[LDA] FeV2S4 (C2/m): volume = 13.4 Å³/atom
[PBEsol] AgCu2Sn4 (No. 166): volume = 20.9 Å³/atom
[r2SCAN] VNi2Al (P4/mmm), -2% biaxial strain in the (001) plane: volume = 11.6 Å³/atom
[PBEsol] BeZnSi2P4 (No. 5): volume = 17.6 Å³/atom
[MACE-MPA-0 (machine-learned potential)] NbRu2Zn (Fm-3m): volume = 15.1 Å³/atom
[HSE06] NbPt3 (No. 221): volume = 15.5 Å³/atom [experiment: NbPt3 (P21/m): volume = 15.35 Å³/atom (diffraction)]
[PBEsol] B5PAs4 (No. 160): volume = 13.2 Å³/atom
[r2SCAN] In2Al4N3Sb3 (No. 8): volume = 21.2 Å³/atom
[vdW-DF-C09] ZnHgSSe (No. 156), -4.5% biaxial strain in the (10-10) plane: volume = 22.9 Å³/atom
[MACE-MPA-0 (machine-learned potential)] BaSrMnZn2As2O2 (I4mm), +0.5% biaxial strain in the (001) plane: volume = 19.0 Å³/atom
[PBEsol] Ag2AlO4 (I41/a): volume = 10.9 Å³/atom
[r2SCAN] MgSc2SiSe6 (R-3): volume = 22.8 Å³/atom
[PET-OMat-S+D3(BJ) (machine-learned potential)] In2O3 (No. 12), at 15 GPa: volume = 11.6 Å³/atom [experiment: In2O3 (R-3c) at ambient pressure: volume = 12.61 Å³/atom (diffraction)]
[r2SCAN] Ag5FCl4 (No. 139), +1.2% biaxial strain in the (001) plane: volume = 21.6 Å³/atom
[PET-OMAD-S (machine-learned potential)] ZrVMo2N4 (No. 2): volume = 10.0 Å³/atom
[HSE03+SOC] La3AuN3 (No. 123): volume = 18.3 Å³/atom